Computed values

ScLiS₂ in R3̄m, -3% biaxial strain in (0001), no Poisson relaxation
functional: GGA-PBEsol
remark: without LO-TO splitting
ω_max(Γ): 388 cm⁻¹

ZnLi₂ in R3m
functional: PW91
computed E_gap: 0.00 eV

Li2TaNbO6 in R3, -1% biaxial strain in the (0001) plane
functional: GLLB-SC
remark: doubtful
electron band mass: 1.83 m_0

layered LiNiO2 in R-3m
functional: SCAN
DOS within ~0.2 eV of E_F: 0.504 states/eV per atom
⟨v_F⟩: 1.911 10⁵ m/s
spin polarization ratio near the Fermi energy: 100 %
maximum site-projected spin moment: 1.040 μB

Ti₂CaBaO₆ in P4mm
functional: SCAN
computed E_gap: 2.18 eV

CdFeO2 in P4/mmm
functional: LAK
net magnetization: 0.96 Bohr magnetons per atom

Zn₃Cd₃Mg₂O₈ in P3m1
functional: HSE06@PBE
computed E_g (direct): 1.691 eV

FeB in Pnma, -2.4% uniaxial strain along [010]
functional: GGA-PBEsol
DOS within ~0.2 eV of E_F: 0.753 states/eV per atom
spin polarization ratio near the Fermi energy: -75.52 %
maximum site-projected spin moment: 1.186 μB
energy difference ΔE with respect to the unstrained lattice: 3.578 meV atom⁻¹
longitudinal stress in uniaxial tension (+) or compression (−): -6.312 GPa
experimental value: unstrained FeB (Pnma): ordered moment 1.1 μB (for Fe, 4 K, magnetisation)

LiMnO2 in Pmmn, +1.5% biaxial strain in the (010) plane
functional: r²SCAN
cell parameter a: 2.840 Å
cell length b: 4.490 Å
unit cell dimension c: 5.795 Å
density: 4.219 g/cc
mean nearest-neighbor separation: 1.963 Å
minimum first-shell distance around O: 1.914 Å
experimental value: LiMnO2 (Pmmn): a = 2.805, b = 4.572, c = 5.757 Å (diffraction, on the paper's own axes); unstrained LiMnO2 (orthorhombic, Pmmn): density 4.2 g/cm³

GaInSe₂ in R3m
functional: rev-vdW-DF2
computed E_g (direct): 0.202 eV

Au₂NiO₄ in I4₁/a, -0.5% (001) biaxial strain
functional: GGA-PBE
computed E_gap: 0.00 eV

BaSnHf2O6 in P4/mmm
functional: PW91
formation energy from the elements: -3.00 eV/atom